Au₃Cu (#139) (biaxially strained by -2.4% in the (100) plane) was studied in DFT-r2SCAN, where its cell parameter along the c axis equals 7.873 Å, its theoretical density equals 16.93 g/cm^3, its mean distance to the closest neighbouring atom equals 2.752 Å, its shortest Au–neighbor distance in the first coordination shell equals 2.732 Å, its longest Au–neighbour distance in the first coordination sphere equals 2.909 Å and its strain along the (100) plane normal equals 4.306 %.

Within DFT-r2SCAN, B₂O₆SnTi (#148) (biaxially strained by +0.8% in the (112̄0) plane) is found to have a cell parameter along the c axis of 16.20 Å, a theoretical density of 4.194 g/cm^3, a mean distance to the closest neighbouring atom of 1.550 Å, a shortest B–neighbor distance in the first coordination shell of 1.375 Å, a longest B–neighbour distance in the first coordination sphere of 1.376 Å and a strain along the (112̄0) plane normal of -0.489 %.

Within HSE06+D3, O (#136) (external pressure of 3 GPa) is found to have a cell parameter along the c axis of 3.258 Å and a theoretical density of 1.865 g/cm^3. As measured, O2 (solid, Pm-3n) at ambient pressure has a density of 1.359 g/cm³ (solid at melting point).

Within DFT-PBEsol, cinnabar CdTe (P3121) (+2.4% biaxial strain in the (10-10) plane) is found to have a cell parameter along the c axis of 10.51 Å, a theoretical density of 6.435 g/cm^3, a mean distance to the closest neighbouring atom of 2.850 Å, a shortest Cd–neighbor distance in the first coordination shell of 2.849 Å, a longest Cd–neighbour distance in the first coordination sphere of 2.878 Å and a strain along the (101̄0) plane normal of -2.546 %. Experiment gives unstrained CdTe (F-43m) a density of 5.86 g/cm³ (300 K).

Cs4TlI4Cl (I4) (+1.6% uniaxial strain along [100]) was studied in DFT-HSE06, where its cell parameter along the c axis equals 7.764 Å, its theoretical density equals 3.869 g/cm^3, its mean distance to the closest neighbouring atom equals 3.468 Å, its shortest Tl–neighbor distance in the first coordination shell equals 3.000 Å, its longest Tl–neighbour distance in the first coordination sphere equals 3.000 Å and its average transverse strain equals -0.383 %.

Sr₄Te₃ (#166) (+1% [112̄0] uniaxial strain) was studied in DFT-r2SCAN, where its cell parameter along the c axis equals 45.93 Å, its theoretical density equals 4.174 g/cm^3, its mean distance to the closest neighbouring atom equals 3.332 Å, its shortest Te–neighbor distance in the first coordination shell equals 3.325 Å, its longest Te–neighbour distance in the first coordination sphere equals 3.353 Å and its average transverse strain equals -0.256 %.

ordered Ge₀.₅Si₀.₅C (#187) (+0.5% [112̄0] uniaxial strain) was studied in r2SCAN+D3(BJ), where its cell parameter along the c axis equals 6.991 Å, its theoretical density equals 3.444 g/cm^3, its mean distance to the closest neighbouring atom equals 1.818 Å, its shortest Si–neighbor distance in the first coordination shell equals 1.817 Å, its longest Si–neighbour distance in the first coordination sphere equals 1.821 Å and its average transverse strain equals -0.050 %.

K2NiF4-type Ca₂O₄Si (biaxially strained by +3% in the (100) plane) was studied in DFT-HSE06, where its cell parameter along the c axis equals 12.00 Å, its theoretical density equals 3.704 g/cm^3, its mean distance to the closest neighbouring atom equals 1.980 Å, its shortest O–neighbor distance in the first coordination shell equals 1.751 Å, its longest O–neighbour distance in the first coordination sphere equals 1.838 Å and its strain along the (100) plane normal equals -1.894 %. Experiment gives unstrained Ca2O4Si (orthorhombic) a density of 2.97 g/cm³ (second of two orthorhombic forms listed). Experiment gives unstrained Ca2O4Si (α_HP, I4/mmm) a = 3.564, c = 11.66 Å.

Within DFT-r2SCAN, N₆Zn (#5) (biaxially strained by -1.6% in the (001) plane) (remark: doubtful: two programs disagree under PBEsol) is found to have a cell parameter along the c axis of 7.282 Å.

Within rVV10, H₂SSi (#8) (remark: doubtful) is found to have a cell parameter along the c axis of 7.645 Å.

Within DFT-r2SCAN, Fe5NiGa2 (I4/mmm) (-1% biaxial strain in the (100) plane) is found to have a cell parameter along the c axis of 7.465 Å, a theoretical density of 8.398 g/cm^3, a mean distance to the closest neighbouring atom of 2.495 Å, a shortest Ni–neighbor distance in the first coordination shell of 2.495 Å, a longest Ni–neighbour distance in the first coordination sphere of 2.578 Å and a strain along the (100) plane normal of 0.536 %.

Ba₂O₄V (#139) (biaxially strained by +2% in the (100) plane) was studied in DFT-r2SCAN, where its cell parameter along the c axis equals 13.31 Å, its theoretical density equals 5.924 g/cm^3, its mean distance to the closest neighbouring atom equals 2.162 Å, its shortest V–neighbor distance in the first coordination shell equals 1.884 Å, its longest V–neighbour distance in the first coordination sphere equals 2.057 Å and its strain along the (100) plane normal equals -1.131 %.

Within DFT-r2SCAN, GeMgS₄Zn (#82) (-2.4% [110] uniaxial strain) is found to have a cell parameter along the c axis of 10.58 Å, a theoretical density of 3.200 g/cm^3, a mean distance to the closest neighbouring atom of 2.273 Å, a shortest Zn–neighbor distance in the first coordination shell of 2.334 Å, a longest Zn–neighbour distance in the first coordination sphere of 2.336 Å and an average transverse strain of 0.629 %.

Within DFT-r2SCAN, BCLa₄Pd₂Zn₂ (#139) (-2.4% [100] uniaxial strain) is found to have a cell parameter along the c axis of 8.075 Å, a theoretical density of 6.603 g/cm^3, a mean distance to the closest neighbouring atom of 2.485 Å, a shortest B–neighbor distance in the first coordination shell of 1.943 Å, a longest B–neighbour distance in the first coordination sphere of 1.943 Å and an average transverse strain of 0.880 %.

Within DFT-r2SCAN, D022 VPt3 (I4/mmm) (+3% biaxial strain in the (100) plane) is found to have a cell parameter along the c axis of 8.141 Å, a theoretical density of 17.49 g/cm^3, a mean distance to the closest neighbouring atom of 2.727 Å, a shortest Pt–neighbor distance in the first coordination shell of 2.727 Å, a longest Pt–neighbour distance in the first coordination sphere of 2.869 Å and a strain along the (100) plane normal of -3.336 %. In experiments on unstrained VPt3 (I4/mmm), a = 3.861, c = 7.824 Å (diffraction).

Within r2SCAN+rVV10, Bi₂GeTe₄ (#166) (-1.2% [11̄00] uniaxial strain) is found to have a cell parameter along the c axis of 42.18 Å, a theoretical density of 7.338 g/cm^3, a mean distance to the closest neighbouring atom of 3.016 Å, a shortest Te–neighbor distance in the first coordination shell of 2.984 Å, a longest Te–neighbour distance in the first coordination sphere of 3.257 Å and an average transverse strain of 0.388 %. When unstrained Bi2GeTe4 (hexagonal, R-3m) is measured, the density is 7.54 g/cm³ (experimental density). When unstrained Bi2GeTe4 (trigonal, R-3m) is measured, c = 41.293 Å.